DFT results

We ran PBEsol on cubic TlIrZrMg (F-43m) and found that its bulk modulus B0 is 138 GPa.
We ran HSE06 on Pb4Cd2S3Se3 (C2/m) (+2.25% uniaxial strain along [010], other dimensions held) and found that its average nearest-neighbour interatomic distance is 2.859 Å, its shortest Pb–neighbor distance in the first coordination shell is 2.929 Å and its longest Pb bond length in the first coordination shell is 3.164 Å.
When trigonal RuNb2 (P-3m1) (in the unit cell of Hf2Ru) is calculated with r2SCAN, the N(E) within ~0.2 eV of EF is 0.451 states/eV per atom.
We ran PBEsol on LaScCu2O2Te2 (P4mm) and found that its minimum optical phonon frequency ω_min at the Γ point (imaginary modes negative) is 42.57 cm⁻¹.
We ran PBEsol on Cd4ZnS4Se (R3m) (+2.4% biaxial strain in the (0001) plane) (remark: doubtful) and found that its static k value is 11.
When orthorhombic AlZnNO (Pca21) is calculated with r2SCAN, the unit-cell edge length a is 5.477 Å, the unit-cell parameter b is 6.311 Å, the cell length c is 5.097 Å, the crystallographic density Dx is 4.613 g/cc and the average nearest-neighbour interatomic distance is 1.868 Å.
When tetragonal GaCuMg6 (I4/mmm) is calculated with HSEsol, the N(E) within ~0.2 eV of EF is 0.306 states/eV per atom.
We ran HSE06+BSE on rhombohedral SnCaAg2Cl6 (R3) and found that its binding energy of the first direct exciton is 1.018 eV, its optical gap (lowest bright exciton) is 3.796 eV and its refractive index at 589 nm including excitonic effects is 2.091.
We ran GW (G₀W₀@HSE06) on NaCaClBr2 (Cmcm) and found that its theoretical VBM–CBM gap is 7.0 eV.
When cubic ordered Cd0.75Hg0.25Se (Pm-3m) is calculated with SevenNet-0 (machine-learned potential), the average volume per atom is 24 Å³/atom.
When orthorhombic strontium aluminate (Pnma) is calculated with RS-DDH, the theoretical min. direct gap is 7.424 eV. In experiments on SrAl2O4 (P21), the optical gap is 6.5 eV (onset of fundamental absorption in VUV spectra).
When rhombohedral niobium gallium carbide (R3m) is calculated with AM05, the N(E) within ~0.2 eV of EF is 0.395 states/eV per atom and the average Fermi velocity is 4.776 10⁵ m/s.
When monoclinic Cu2CaSiSe2Te2 (C2) is calculated with PBEsol (remark: doubtful: it relaxed to a cell whose proportions differ from the given one's by over 8%), the enthalpy of formation is -0.5 eV atom⁻¹.
We ran PBEsol on monoclinic NbIn6SbTe4 (C2/m) and found that its average volume per atom is 28 Å³/atom.
When monoclinic Al3InSc2As6 (Pm) is calculated with PET-OMat-S (machine-learned potential), the minimum optical phonon frequency ω_min at the Γ point (imaginary modes negative) is 30.84 cm⁻¹.
When monoclinic LaSrO4 (Cm) ((100) plane strained biaxially by +1.5%) is calculated with PBEsol (remark: doubtful: the average over energy may be far from the value at the Fermi level itself, and can even change the other way), the N(E) within ~0.2 eV of EF is 1.100 states/eV per atom.
We ran PET-OMat-S (machine-learned potential) on YCoIn2 (Cmcm) and found that its θD from elastic constants is 230.1 K.
We ran PBEsol on tetragonal GaNi2Pt (I-4m2) and found that its total magnetic moment per atom is 0.0 μ_B/atom.
When InGa2AlSb4 (C2/m) is calculated with r2SCAN, the N(E) within ~0.2 eV of EF is 0.479 states/eV per atom.
When SrHfO3 (Cmcm) (+2% biaxial strain in the (001) plane, other dimensions held) is calculated with r2SCAN (remark: without LO-TO splitting), the maximum zone-center phonon frequency (no LO-TO splitting) is 789 cm⁻¹.
When tetragonal ZnRh5 (P4/mmm) ((001) plane strained biaxially by +2.4%) is calculated with SevenNet-0 (machine-learned potential), the minimum optical phonon frequency ω_min at the Γ point (imaginary modes negative) is 66.97 cm⁻¹.
We ran LAK on cubic NiCuP (F-43m) and found that its enthalpy of formation is -0.2 eV atom⁻¹.
When cubic PbCoIrMn (F-43m) (under 12 GPa) is calculated with PBEsol, the minimum optical phonon frequency ω_min at the Γ point (imaginary modes negative) is 168.9 cm⁻¹.
We ran PBEsol on SrCu2O2 (I41/amd) (-2% uniaxial strain along [001]) and found that its theoretical min. direct gap is 1.691 eV. When unstrained SrCu2O2 (I41/amd) is measured, the band gap is 3.3 eV.
When trigonal K3H2F (P-3m1) is calculated with rSCAN, the enthalpy of formation is -1.2 eV atom⁻¹.
When monoclinic Ga3LaO6 (Pc) is calculated with HSE06, the theoretical VBM–CBM gap is 4.0 eV.
When monoclinic GaAl3TeSe2S (Pm) is calculated with rev-vdW-DF2 (remark: doubtful: it includes the strain energy of another functional's geometry), the Ga4TeSe2S–Al4TeSe2S mixing energy (Pm endmembers as reference) is -15.93 meV/atom.
We ran PBEsol+D3(BJ) on BeCd3Se4 (I-42m) (on the lattice of BeZn3Se4) and found that its theoretical min. direct gap is 1.572 eV.
We ran r2SCAN+rVV10 on rhombohedral Sn3Zn5Se8 (R-3m) and found that its N(E) within ~0.4 eV of EF is 0.140 states/eV per atom.
We ran MACE-MPA-0 (machine-learned potential) on trigonal La3As2P (P-3m1) and found that its minimum optical phonon frequency ω_min at the Γ point (imaginary modes negative) is 79.21 cm⁻¹.
We ran WC on monoclinic ZnPbSe2 (Cm) (in the unit cell of CdZnSe2) and found that its theoretical min. direct gap is 1.367 eV.
We ran vdW-DF-cx on InGaSSe (R3m) (-3% biaxial strain in the (0001) plane, other dimensions held) and found that its energy difference ΔE with respect to the unstrained lattice is 15.41 meV/atom and its mean in-plane stress (negative in compression) is -3.466 GPa.